{"formula": "MoSi2-type Au2Al", "sg": "I4/mmm", "case": "-1% biaxial strain in the (001) plane", "xc": "PBEsol+SOC", "remark": "without LO-TO splitting", "ω_max(Γ) [1/cm]": 212}
{"formula": "tetragonal AgCd₂GaSe₄", "sg": "I-4, no. 82", "xc": "DFT-r2SCAN", "remark": "without LO-TO splitting", "ω_max(Γ) [1/cm]": 238}
{"formula": "monoclinic Ru₄TiO₈", "sg": "C2/m, no. 12", "xc": "DFT-r2SCAN", "Ru-site bond distance averaged over the first neighbor shell [angstrom]": 2.003}
{"formula": "Be2PbSiP4", "sg": "I-4", "case": "on the lattice of Be2GeSiP4", "xc": "DFT-r2SCAN", "average nearest-neighbor distance [angstrom]": 2.168, "⟨dNN⟩ (Pb site, 4-fold coordination) [angstrom]": 2.510}
{"formula": "Li2AlIrO4", "sg": "P2/m", "xc": "DFT-HSE06", "computed band-gap energy [eV]": 3.31}
{"formula": "K4Br2IClF4", "sg": "Amm2", "xc": "SevenNet-l3i5 (machine-learned potential)", "compression modulus [GPa]": 15}
{"formula": "monoclinic Sr₂Ca₂IBr₇", "sg": "Cm, no. 8", "xc": "rVV10", "volume per atom [Å³/atom]": 35.7}
{"formula": "tetragonal tantalum monophosphide", "sg": "I4₁md, no. 109", "case": "biaxially strained by -1.6% in the (001) plane", "xc": "DFT-r2SCAN", "lattice constant a [angstrom]": 3.269, "c [angstrom]": 11.58, "volumetric mass density [g/cm^3]": 11.38, "average nearest-neighbor distance [angstrom]": 2.511, "minimum first-shell distance around P [angstrom]": 2.511, "maximum first-shell P–neighbour separation r_max [angstrom]": 2.518, "observed": "unstrained TaP (I41md): a = 3.318, c = 11.339 Å (295 K, powder X-ray diffraction); unstrained TaP (tetragonal, I41md): density 11.15 g/cm³ (theoretical density)"}
{"formula": "triclinic Ca₂LaRuO₆", "sg": "P-1, no. 2", "xc": "DFT (LDA)", "remark": "not the ground state", "maximum local spin moment [Bohr magnetons]": 1.910}
{"formula": "Zr6RuAlC4", "sg": "P-6m2", "xc": "LAK", "D(E) averaged from about 0.4 eV below to about 0.4 eV above EF [states/eV per atom]": 0.330}
{"formula": "rhombohedral zinc metasilicate", "sg": "R3c, no. 161", "xc": "DFT-r2SCAN", "frequency of the lowest Γ-point optical mode (negative values denote imaginary frequencies) [1/cm]": 103.7, "average ε∞": 3.722, "directionally averaged long-wavelength refractive index": 1.929, "Δn (ne − no)": -0.026, "observed": "ZnSiO3 (amorphous): refractive index 1.65 (at 589 nm)"}
{"formula": "Ni3Si", "sg": "Pm-3m", "case": "+2% uniaxial strain along [110]", "xc": "DFT (LDA)", "remark": "without LO-TO splitting", "ω_max(Γ) [1/cm]": 346}
{"formula": "tetragonal Ag₂ZnF₄", "sg": "I-4, no. 82", "xc": "SevenNet-0 (machine-learned potential)", "enthalpy of formation [eV/atom]": -1.46}
{"formula": "orthorhombic InGaAl₂N₄", "sg": "Amm2, no. 38", "xc": "GLLB-SC", "computed lowest direct bandgap [eV]": 2.951}
{"formula": "chalcopyrite AgAlSe2", "sg": "I-42d", "xc": "DD-PBE0", "computed band-gap energy [eV]": 2.18, "observed": "band gap 2.55 eV"}
{"formula": "cubic Fe₇Mn", "sg": "Im-3m, no. 229", "xc": "DFT-PBEsol", "compression modulus [GPa]": 240}
{"formula": "D019 MoIr₃", "case": "+1.5% (0001) biaxial strain, out-of-plane dimension fixed", "xc": "DFT-PBEsol", "D(E) averaged from about 0.2 eV below to about 0.2 eV above EF [states/eV per atom]": 0.612, "E_strain [meV/atom]": 16.50, "average in-plane stress (tensile positive) [GPa]": 11.95}
{"formula": "rhombohedral Sc₃InO₆", "sg": "R-3, no. 148", "xc": "TPSSh", "computed lowest direct bandgap [eV]": 5.228}
{"formula": "rhombohedral indium gallium zinc oxide", "sg": "R3m, no. 160", "case": "-1.5% [1-100] uniaxial strain", "xc": "TASK", "computed lowest direct bandgap [eV]": 2.666, "observed": "unstrained InGaZnO4 (R-3m): band gap 3.27 eV (powder, optical gap)"}
{"formula": "hexagonal SrHSCl", "sg": "P6₃mc, no. 186", "xc": "HSE06+BSE", "Eb (lowest direct exciton) [eV]": 1.236, "refractive index n at 589 nm with electron-hole interaction": 1.885}
{"formula": "trigonal K₄Se₃S", "sg": "P3m1, no. 156", "xc": "PET-OMAD-S (machine-learned potential)", "polycrystalline shear wave velocity [km/s]": 1.815, "Debye temperature from elastic constants [K]": 189.6}
{"formula": "tetragonal AgZr₂Sn", "sg": "I4/mmm, no. 139", "xc": "DFT-r2SCAN", "volume per atom [Å³/atom]": 20.9}
{"formula": "cubic TiCr₂Mn", "sg": "F-43m, no. 216", "xc": "DFT-PBEsol", "compression modulus [GPa]": 237}
{"formula": "stannite Cu2MnSnSe4", "sg": "I-42m", "case": "+2% biaxial strain in the (001) plane, other dimensions held", "xc": "DFT-r2SCAN", "total magnetic moment per atom [μ_B/atom]": 0.62}